Computed values

compound; space group; system; theory; remark; result; experimental value
tetragonal lithium aluminate (LiAlO2); P4mm; -; rev-vdW-DF2; -; "density ρ 2.117 g/cm^3; mean distance to the closest neighbouring atom 1.833 Å; lattice parameter a 3.663 Å; length of lattice vector c 3.854 Å; mean bond length between the Al site and its 4 nearest neighbours 1.832 Å"; LiAlO2 (phase not stated): density 2.55 g/cm³
black arsenic; -; +3% uniaxial strain along [001]; vdW-DF-cx; -; average volume per atom 23.8 Å³ per atom; unstrained As (Cmce): volume 22.43 Å³/atom (diffraction)
rhombohedral Ti-Nb-Co compound TiNbCo4; R-3m; +2.25% shear strain between [1-100] and [0001]; PET-OMat-S (machine-learned potential); -; "strain energy Es 1.893 meV atom⁻¹; σ_shear 2.135 GPa"; -
rhombohedral strontium nitride chloride (Sr2NCl); R-3m; -1.5% biaxial strain in the (0001) plane; LAK; -; calculated energy band gap 2.21 eV; -
tetragonal PZT 50/50 (Pb2ZrTiO6); P4/mmm; at 10 GPa; DFT (LDA); -; calculated energy band gap 2.17 eV; -
wurtzite silicon carbide; -; started as wurtzite; PBEsol+D3(BJ); -; E − EZB 2.22 meV atom⁻¹; -
orthorhombic hafnium niobium titanium oxide HfNb2TiO8; Cmm2; +1.5% uniaxial strain along [001]; DFT (LDA); -; magnetic moment per atom 0.00 μ_B/atom; -
tetragonal Cd4SeTe3; P4/mmm; -; DFT-PBEsol; -; average volume per atom 26.0 Å³ per atom; -
anatase TiO2; I41/amd; +3% shear strain between [110] and [001]; DFT-PBEsol; without LO-TO splitting; highest phonon wavenumber at q = 0 (without LO–TO splitting) 622 cm-1; unstrained TiO2 (anatase, I41/amd): highest zone-centre phonon 639 cm⁻¹ (powder, Raman)
trigonal Mo2S3Se; P3m1; -; DFT (LDA); -; average volume per atom 17.5 Å³ per atom; -
full-Heusler AlFe2Nb; -; -; MACE-MPA-0 (machine-learned potential); -; "G_VRH 127.9 GPa; VRH Young's modulus 324.1 GPa; elastic stiffness constant C11 373.6 GPa; elastic stiffness constant C12 160.1 GPa; elastic stiffness constant C44 144.4 GPa; Voigt-Reuss-Hill Poisson ratio ν_VRH 0.267"; -
TiHfCN; Cm; -1.5% uniaxial strain along [010]; PET-OMAD-S (machine-learned potential); -; "strain energy Es 3.113 meV atom⁻¹; uniaxial normal stress (compression negative) -6.283 GPa"; -
trigonal ZrCdCSe; P3m1; -1% uniaxial strain along [0001]; SevenNet-l3i5 (machine-learned potential); -; average volume per atom 23.7 Å³ per atom; -
TiWRuAl2; I4mm; +2% uniaxial strain along [100]; DFT (r2SCAN); -; "density of states N(E) averaged over approximately EF ± 0.2 eV 0.687 states/eV per atom; uniaxial normal stress (compression negative) 2.373 GPa"; -
Zr4Fe6AlSb; P-3m1; spins ferromagnetic; DFT (LDA); -; E_f -0.44 eV per atom; -
rutile cobalt(II) fluoride; -; -; PW91; -; magnetic moment per atom 1.00 μ_B/atom; -